Formula, Space group, System, Method, Remark, Highest-frequency Γ mode without LO–TO splitting [1/cm], measured
zirconium nitride (ZrN), "Fm3̄m, cubic", on the lattice of TiN, PET-OMat-S (machine-learned potential), without LO-TO splitting, 678, -
AgAlSSe, "R3m, rhombohedral", +1.5% biaxial strain in the (0001) plane, PBEsol, without LO-TO splitting, 509, -
AgCuAl₄ intermetallic, "Cmmm, orthorhombic", -, PET-OMat-S (machine-learned potential), without LO-TO splitting, 333, -
hafnium silicate (HfSiO₄), "F4̄3m, cubic", -, SevenNet-l3i5 (machine-learned potential), without LO-TO splitting, 1053, HfSiO4 (I41/amd): highest zone-centre phonon = 1018 cm⁻¹ (Raman spectroscopy)
ordered PdGe₀.₅Si₀.₅, "P2₁, monoclinic", -, PET-OMat-S (machine-learned potential), without LO-TO splitting, 324, -
lithium calcium antimonide LiCaSb, "P4/nmm, tetragonal", +3% biaxial strain in the (001) plane, WC, without LO-TO splitting, 389, -
Hf2V2Si3Ge, Pm, -, PET-MAD-S 1.6 (machine-learned potential), without LO-TO splitting, 475, -
beta-silicon nitride, -, +0.8% biaxial strain in the (11-20) plane, PBEsol, without LO-TO splitting, 1027, unstrained Si3N4 (P63/m): highest zone-centre phonon = 1047 cm⁻¹ (Raman)
orthorhombic tridymite (silica), "C222₁, orthorhombic", -1.2% uniaxial strain along [100], PBE, without LO-TO splitting, 1220, unstrained SiO2 (P42/mnm): highest zone-centre phonon = 966.2 cm⁻¹ (Raman)
wurtzite aluminum antimonide, -, -, PBEsol, without LO-TO splitting, 319, AlSb (F-43m): highest zone-centre phonon = 319 cm⁻¹ (infrared reststrahlen reflectivity)
lanthanum aluminate (LaAlO₃), "P3m1, trigonal", -, PBE, without LO-TO splitting, 729, -
CSnO₄, "P2₁, monoclinic", -, PBE, without LO-TO splitting, 1136, -
ordered AlP₀.₂₅Sb₀.₅As₀.₂₅, "Pmm2, orthorhombic", at 2 GPa, PET-MAD-S 1.6 (machine-learned potential), without LO-TO splitting, 399, -
Ag₃Cl₂Br, "P6̄m2, hexagonal", on the lattice of Na3Cl2Br, PBE, without LO-TO splitting, 168, -
SiGe, R-3m, -, Tersoff (force field), without LO-TO splitting, 502, "Si0.5Ge0.5 (diamond-type random alloy, Fd-3m): highest zone-centre phonon = 490 cm⁻¹ (film, 300 K, Raman scattering)"
cadmium telluride (CdTe), -, +3.6% uniaxial strain along [001], PBEsol, without LO-TO splitting, 143, unstrained CdTe (F-43m): highest zone-centre phonon = 141 cm⁻¹ (Raman scattering)
ordered Ga₀.₇₅Al₀.₂₅P, "P3m1, trigonal", -1% uniaxial strain along [0001], PBEsol, without LO-TO splitting, 449, -
CsRbCl2, P-3m1, "+3% biaxial strain in the (0001) plane, other dimensions held", PBEsol, without LO-TO splitting, 131, -
indium oxyfluoride (InOF), "Fddd, orthorhombic", -, PET-OMat-S (machine-learned potential), without LO-TO splitting, 572, -
Y₂PtZn intermetallic, "P4/mmm, tetragonal", +0.5% biaxial strain in the (001) plane, PBEsol, without LO-TO splitting, 189, -
titanium tungsten nitride TiWN, "P3m1, trigonal", -, PBEsol, without LO-TO splitting, 612, -
titanium nitride (TiN), -, -, PBEsol, without LO-TO splitting, 536, -
4H-Ge, P63/mmc, -4.5% biaxial strain in the (0001) plane, PBE, without LO-TO splitting, 302, "unstrained Ge (diamond, Fd-3m): highest zone-centre phonon = 300.7 cm⁻¹ (single crystal, 298 K, Raman scattering)"
Tl₂Al₂SO₃, "R3̄m, rhombohedral", -, SevenNet-0 (machine-learned potential), without LO-TO splitting, 984, -
hafnium nitride (HfN), "P6₃/mmc, hexagonal", -0.8% uniaxial strain along [0001], PET-MAD-S 1.6 (machine-learned potential), without LO-TO splitting, 644, -
LaAgV2O6, P4/mmm, -, MACE-MPA-0 (machine-learned potential), without LO-TO splitting, 455, -
1T-tin diselenide, "P3̄m1, trigonal", +1.5% uniaxial strain along [1-100], PBE+D3(BJ), without LO-TO splitting, 237, -
Al₃PAs₂, "Cmc2₁, orthorhombic", +3% uniaxial strain along [010], PBEsol, without LO-TO splitting, 407, -
Hg2ClI, I4mm, +3% uniaxial strain along [110], SevenNet-0+D3(BJ) (machine-learned potential), without LO-TO splitting, 234, -
wurtzite indium arsenide, "P6₃mc, hexagonal", -1.5% biaxial strain in the (0001) plane, PBE, without LO-TO splitting, 210, "InAs (P63mc): highest zone-centre phonon = 217.2 cm⁻¹ (nanostructure, 78 K, Raman scattering)"
lithium nitrate (LiNO₃), "R3̄c, rhombohedral", +1.5% uniaxial strain along [11-20], PBEsol, without LO-TO splitting, 1409, "unstrained LiNO3 (R-3c): highest zone-centre phonon = 1385 cm⁻¹ (single crystal, polarized Raman spectroscopy)"
orthorhombic perovskite sodium tantalate, "Pnma, orthorhombic", -, PBEsol, without LO-TO splitting, 937, -